{"formula": "Al2CaGe2O8", "sg": "P-3, no. 147", "xc": "DFT (PBEsol)", "c44 [GPa]": 29.92, "maximum zone-centre phonon frequency ω_max of the modelled cell [1/cm]": 1054, "Poisson's ratio νH in the Hill approximation": 0.322, "polycrystalline longitudinal sound velocity [km/s]": 6.575, "polycrystalline shear wave velocity [km/s]": 3.367, "elastic-constant Debye temperature TD [K]": 469.4}
{"formula": "Zn4S2SeTe", "sg": "R3m", "xc": "Stillinger-Weber (force field)", "c44 [GPa]": 28.62, "Poisson's ratio νH in the Hill approximation": 0.336, "polycrystalline longitudinal sound velocity [km/s]": 5.509, "polycrystalline shear wave velocity [km/s]": 2.736, "elastic-constant Debye temperature TD [K]": 321.9}
{"formula": "La6Te4SO", "sg": "C2/m, no. 12", "case": "external pressure of 8 GPa", "xc": "r2SCAN meta-GGA", "N(E) within ~0.4 eV of EF [states/eV per atom]": 0.506}
{"formula": "YSbO3", "sg": "R3m, no. 160", "xc": "PET-OMat-S (machine-learned potential)", "lowest zone-centre optic mode frequency (negative when imaginary) [1/cm]": 141.3, "average κL at 300 K [W/(m·K)]": 6.205, "basal-plane (⊥ c) lattice thermal conductivity at T = 300 K [W/(m·K)]": 7.031, "lattice thermal conductivity κL along c at 300 K [W/(m·K)]": 4.551, "orientation-averaged phonon thermal conductivity at 300 K for isotopically pure material [W/(m·K)]": 6.221}
{"formula": "rubidium auride", "sg": "Fm-3m, no. 225", "xc": "LC-ωPBE", "theoretical band gap Eg [eV]": 6.92}
{"formula": "L12 titanium trialuminide", "case": "under biaxial strain of +1% in the (001) plane", "xc": "EAM (force field)", "lowest zone-centre optic mode frequency (negative when imaginary) [1/cm]": 218.6}
{"formula": "ordered Mg0.4Cd0.4Hg0.2Te", "sg": "Imm2, no. 44", "case": "under biaxial strain of -0.8% in the (100) plane", "xc": "HSE06 hybrid DFT", "theoretical direct band gap [eV]": 1.795}
{"formula": "C2ClNO", "sg": "P-1", "xc": "rVV10", "remark": "without LO-TO splitting", "ω_max(Γ) [1/cm]": 2221}
{"formula": "AlHfSe", "sg": "P4/nmm, no. 129", "xc": "HSEsol+SOC", "theoretical band gap Eg [eV]": 0.00}
{"formula": "BiCdTlCl6", "sg": "P312, no. 149", "xc": "DD-r2SCANH", "theoretical direct band gap [eV]": 5.690}
{"formula": "NiCoLa2O6", "sg": "R-3, no. 148", "case": "+1.2% [11-20]/[1-100] shear strain", "xc": "mBEEF", "maximum local spin moment [μ_B]": 1.493}
{"formula": "B8 magnesium telluride", "xc": "LDA+SOC", "theoretical direct band gap [eV]": 1.785, "experiment": "MgTe (F-43m): band gap = 3.67 eV (2 K)"}